- SiPSe (space group Pnna, No. 52): HSE06+D3 calculated energy gap 2.43 eV
- Ti6GaC5Sb (space group P3m1): DFT (r2SCAN) bulk modulus B 182 GPa
- ThSi(111) surface (space group Cmcm, No. 63): DFT (r2SCAN) surface energy σ 1.17 J m-2
- NaInGeSe₄ (space group Pnma, No. 62): hybrid DFT (HSE06) calculated energy gap 2.28 eV
- cubic pyrochlore Ca₂Ta₂O₇(111) surface, alternative termination: r2SCAN+rVV10 (remark: may be polar) surface energy σ 2.40 J m-2
- Pm₄NiO₇ (space group C2/m, No. 12): DFT (r2SCAN) atomic volume 13.8 Å3/atom
- Rb₄Hf₁₁Te₂₄ (space group P3̄1m, No. 162): r2SCAN+rVV10 crystal density 5.84 g/cm3, crystal binding energy relative to isolated atoms 4.52 eV/atom
- LiCuO (space group I4/mmm), (110) surface: DFT (PBEsol) surface energy σ 0.42 J m-2
- CaTaN₂ (space group Fd3̄m, No. 227), compare: mixture: DFT (PBEsol) PBEsol equilibrium volume 11.78 Å3/atom, E_f (PBEsol) -1.376 eV/atom [experiment: CaTaN2 (R-3m): formation enthalpy -643.7 kJ/mol (powder, high-temperature oxide melt drop solution calorimetry)]
- TeO₂(110) surface (space group P2₁/c, No. 14): DFT (r2SCAN) surface energy σ 0.37 J m-2
- Sc₃Zr₆C₈ (space group R3̄, No. 148): DFT (r2SCAN) atomic volume 14.0 Å3/atom
- Ir₈ZnAl₇ (space group Pm3̄m, No. 221): DFT (r2SCAN) atomic volume 13.4 Å3/atom
- KNaSr₄Ti₄Ta₂N₁₂ (space group P4/nmm, No. 129): DFT (r2SCAN) atomic volume 15.0 Å3/atom
- Nb3Ge (space group P42/n): DFT (r2SCAN) crystal density 8.34 g/cm3, energy above the lowest-energy combination of other phases 7 meV atom⁻¹, crystal binding energy relative to isolated atoms 6.17 eV/atom, N(EF) 0.60 per eV per atom [experiment: Nb3Ge (β-W type, Pm-3n): density 8.47 g/cm³ (X-ray density)]
- MnIn23As8Se23Br (space group Cm), (111) surface: r2SCAN+rVV10 surface energy σ 0.59 J m-2
- Sr₄As₂O(103) surface (space group I4/mmm, No. 139): DFT (r2SCAN) surface energy σ 0.74 J m-2